DFT results

According to r²SCAN, Ni<sub>6</sub>MoSn in Pmm2, no. 25 (periodic 1/1 multilayer) has a mean atomic volume of 12.0 Å³/atom.

According to WC, BiLaTe<sub>2</sub>F<sub>2</sub> in P3m1, no. 156 (periodic 2/2 multilayer) (remark: doubtful: it includes the strain energy of another functional's geometry) has a heat of formation of -1.77 eV atom⁻¹.

According to PBEsol, MgLi in P-6m2, no. 187 (periodic 3/3 multilayer) (remark: doubtful) has a ⟨d<sub>NN</sub>⟩ of 3.073 Å and an average distance between Li and its 12 nearest neighbours of 3.100 Å.

At the LDA level, Al<sub>2</sub>NP in P3m1, no. 156 (remark: doubtful: it includes the strain energy of another functional's geometry) shows a heat of formation of -0.89 eV atom⁻¹.

According to r2SCAN+rVV10, SnAu<sub>2</sub>Y<sub>2</sub>Ge in P3m1, no. 156 (periodic 1/1 multilayer) (remark: doubtful: it includes the strain energy of another functional's geometry) has a heat of formation of -0.93 eV atom⁻¹.

At the PBE0@PBE level, a two-dimensional crystal of SnSSe (remark: doubtful) shows an IP of 7.23 eV.

At the PBE level, GaAlY<sub>4</sub>N<sub>6</sub> in P-3m1, no. 164 (periodic 1/1 multilayer) shows a mean atomic volume of 12.9 Å³/atom.

According to PET-OMAD-S (machine-learned potential), NbSiC<sub>2</sub> in P6<sub>3</sub>mc, no. 186 has a polycrystalline shear modulus in the Voigt-Reuss-Hill approximation of 75.96 GPa, a VRH-averaged elastic modulus E of 201.3 GPa, an elastic constant C<sub>11</sub> of 324.0 GPa, an elastic constant C<sub>12</sub> of 99.31 GPa, an elastic constant C<sub>13</sub> of 138.3 GPa and an elastic constant C<sub>33</sub> of 331.5 GPa.

At the MACE-MPA-0 (machine-learned potential) level, InTaSeS in Pmm2, no. 25 (periodic 1/1 multilayer) shows a K<sub>0</sub> of 47 GPa.

At the AM05 level, NiCoTe<sub>4</sub> in P-3m1, no. 164 (periodic 1/1 multilayer) shows a K<sub>0</sub> of 60 GPa.

At the HSE06@PBE level, a two-dimensional crystal of MoSeTe (remark: doubtful) shows an IP of 5.60 eV.

At the MACE-MPA-0 (machine-learned potential) level, Pb<sub>2</sub>Si<sub>2</sub>CGe<sub>3</sub> in Pmm2, no. 25 shows a heat of formation of 0.35 eV atom⁻¹.

At the r²SCAN level, HfVO4 in I-4m2 shows a magnetic moment of 0.17 Bohr magnetons per atom.

According to EAM (force field), FePtNi2 in Pmm2 has a K<sub>0</sub> of 181 GPa.

According to rev-vdW-DF2, a two-dimensional crystal of GeSc<sub>2</sub>Se<sub>2</sub>Te<sub>2</sub> (parallel bilayer, Se-on-Te stacking) has a lattice parameter a of 3.965 Å, a ⟨d<sub>NN</sub>⟩ of 2.721 Å, a height difference Δz between the highest and lowest atoms of 25.39 Å and a distance between the centres of the two layers of 14.58 Å.

According to PBEsol, Zr2Ti2NbWN6 in P3m1 (2 + 2 superlattice) has a density ρ of 8.496 g/cm³, a ⟨d<sub>NN</sub>⟩ of 2.160 Å, a lattice parameter a of 3.082 Å, a lattice parameter c of 30.37 Å, an average distance between Nb and its 6 nearest neighbours of 2.195 Å and an average distance between W and its 6 nearest neighbours of 2.158 Å.

According to r²SCAN, C15 Al<sub>2</sub>Ca in Fd-3m, no. 227 has a heat of formation of -0.36 eV atom⁻¹. When Al2Ca (Fd-3m) is measured, the formation enthalpy is -100 kJ/mol.

According to GFN1-xTB (tight binding), In<sub>2</sub>Al<sub>4</sub>As<sub>4</sub>BiP in P3m1, no. 156 (periodic 1/1 multilayer) has a mean atomic volume of 24.8 Å³/atom.

According to r²SCAN, a two-dimensional crystal of MoTe<sub>2</sub> (2L, θ = 180°, Te-over-hollow registry) has a calculated minimum direct band gap of 1.144 eV.

At the r²SCAN level, FeB in Pnma, no. 62 shows an average DOS within approximately ±0.4 eV of the Fermi level of 0.594 states/eV per atom, a near-E<sub>F</sub> spin polarization of -34.74 % and a max. atomic spin moment m<sub>s</sub> of 1.851 Bohr magnetons. Experiment gives it an ordered moment of 1.1 μB (for Fe, 4 K, magnetisation).

According to SevenNet-l3i5 (machine-learned potential), AlNaS<sub>2</sub> in P3m1, no. 156 has a mean atomic volume of 24.2 Å³/atom.

According to LDA, K<sub>4</sub>Cl<sub>2</sub>IBr in P2/m, no. 10 (periodic 1/1 multilayer) has a density ρ of 2.818 g/cm³, a ⟨d<sub>NN</sub>⟩ of 3.110 Å, a lattice parameter a of 7.760 Å, a cell parameter along the b axis of 4.480 Å, a lattice parameter c of 7.800 Å and an interaxial angle β in the conventional cell of 109.4 °.

According to MACE-MPA-0 (machine-learned potential), Ti<sub>2</sub>Hf<sub>2</sub>CN in I-4m2, no. 119 (periodic 1/1 multilayer) has a polycrystalline shear modulus in the Voigt-Reuss-Hill approximation of 92.03 GPa, a VRH-averaged elastic modulus E of 234.2 GPa, an elastic constant C<sub>11</sub> of 344.4 GPa, an elastic constant C<sub>12</sub> of 127.1 GPa, an elastic constant C<sub>13</sub> of 106.9 GPa and an elastic constant C<sub>33</sub> of 217.9 GPa.

According to HSEsol, a two-dimensional crystal of Al<sub>2</sub>SeS (parallel bilayer, Se-on-Al stacking) has a calculated E<sub>g</sub> of 2.39 eV.

According to LDA, RhPd in P4/mmm, no. 123 (periodic 1/1 multilayer) has a mean atomic volume of 13.8 Å³/atom.

At the HSE03 level, a two-dimensional crystal of SnSiCS (remark: doubtful) shows a conduction band minimum below the vacuum level of 3.41 eV.

At the HSE06@PBE level, GaN in P6<sub>3</sub>/mmc, no. 194 shows a calculated E<sub>g</sub> of 2.19 eV. When GaN (wurtzite, P63mc) is measured, the band gap is 3.44 eV (300 K).

According to LAK, SnTiHf<sub>2</sub>C<sub>2</sub>O<sub>2</sub> in Pm, no. 6 (periodic 1/1 multilayer) (remark: doubtful: it includes the strain energy of another functional's geometry) has a heat of formation of -1.41 eV atom⁻¹.

According to MACE-MPA-0 (machine-learned potential), LiNaSb<sub>2</sub>Se<sub>4</sub> in P2<sub>1</sub>/m, no. 11 (periodic 2/2 multilayer) has a heat of formation of -0.63 eV atom⁻¹.

According to HSE06@PBE, HfZrO4 in I-4m2 (1 + 1 superlattice) has a calculated E<sub>g</sub> of 6.02 eV.

According to PBE, tetragonal cerium lanthanum tantalum sulfide (CeLaTa2S2) in P4mm has a calculated E<sub>g</sub> of 0.00 eV.

At the PBEsol level, NbWRe2P4 in Pmm2, #25 (1 + 1 superlattice) shows a mean atomic volume of 14.3 Å³/atom.